First-principles data

Q: What does r²SCAN+rVV10 give for AgCd2InS4 (space group Cm)?
A: The crystal density is 4.85 g/cm3, the formation energy with respect to competing phases is 27 meV/atom and the energy of cohesion is 3.24 eV atom⁻¹.

Q: What does r²SCAN give for Ca5Si3 (space group I4/mcm)?
A: The net magnetic moment μ is 0.00 μB per atom.

Q: What does r²SCAN give for the (110) face of Al3B2Fe5 (space group P4/mbm) (remark: on the Fe2Al side of (110), next to Fe)?
A: The energy barrier for N2 dissociation from the molecularly adsorbed state (r²SCAN) is 1.55 eV, the dissociative adsorption barrier of gas-phase N2 (r2SCAN) is 0.76 eV, the DFT-r2SCAN energy of side-by-side N2 dissociation products is 0.37 eV and the DFT-r2SCAN transition-state energy for bond cleavage in N2 is 0.764 eV.

Q: What does HSE give for YbO (space group Fm-3m)?
A: The computed E_g is 0.63 eV.
Experimentally, YbO (Fm-3m) has a band gap of 0.25 eV (film, optical absorption).

Task: estimate the r²SCAN result for PtSiSr (space group P213).
Answer: shear modulus μ 30 GPa and modulus of elasticity 81 GPa

Task: estimate the HSE result for spinel CdSe4Y2.
Answer: computed E_g^dir 1.48 eV and computed band gap with SOC 1.33 eV

Q: What does r²SCAN+rVV10 give for Bi2LaPd (space group P4/nmm)?
A: The volume per atom is 27.1 Å³ per atom.

Q: What does r²SCAN give for ZnTeO4 (space group P2/c)?
A: The net magnetic moment μ is 0.00 μB per atom.

Q: What does r²SCAN give for Cu4InP10 (space group R3m)?
A: The B_0 is 68 GPa.

Q: What does r²SCAN give for GaRe2Ti3 (space group P4/mmm)?
A: The net magnetic moment μ is 0.00 μB per atom.

Q: What does r²SCAN give for the (110) surface of B2 FeRh (space group Pm-3m) (remark: on (110), C next to Fe, H to Fe and Rh)?
A: The DFT-r2SCAN energy of side-by-side CH4 dissociation products is 0.33 eV.

Q: What does r²SCAN give for interstitial Zn in MnNi7 (space group Fm-3m) (remark: with one Ni atom pushed out of its site)?
A: The single-Zn insertion potential is -1.95 V and the volume change on inserting one Zn atom is 22.4 Å3.

Q: What does r²SCAN+U give for the (10-1) face of NiO4Te (space group P21/c)?
A: The surface formation energy is 1.14 J/m2.

Q: What does r²SCAN give for the (100) face of sodalite-type tetracalcium trialuminate?
A: The surface formation energy is 1.68 J/m2.

Q: What does a hydrogen-like model (on r²SCAN+rVV10's band mass) give for interstitial Mg in Cd4Te2SeS (space group I-42m) (remark: a hydrogen-like estimate)?
A: The donor level below the CBM is 0.01 eV and the deepest defect level measured from the nearest band edge is 0.06 eV.

Q: What does GGA-PBEsol give for Cr7Mo (space group R-3m)?
A: The mean E_vac for a set of vacancies is 2.62 eV.